Simulation summary

Pb$_{6}$S$_{3}$Se$_{2}$Te (space group P2/m) by PET-OMat-S (machine-learned potential) → energy of formation -0.50 eV/atom
B1 lanthanum phosphide by PBE+D3 → volume 27.2 Å³/atom; vs measured: volume = 27.18 Å³/atom (diffraction)
defect chalcopyrite cadmium thiogallate by DFT-r2SCAN → hole mass (harmonic mean over directions) 0.544 m_e; vs measured: hole mass = 0.59 m_e (single crystal, 10 K, analysis of measured exciton spectra)
CDP (space group P2$_{1}$), (001) plane strained biaxially by -2.4% by PET-OMat-S (machine-learned potential) → volume 15.1 Å³/atom; vs measured: unstrained CsH2PO4 (P21): volume = 14.64 Å³/atom (diffraction)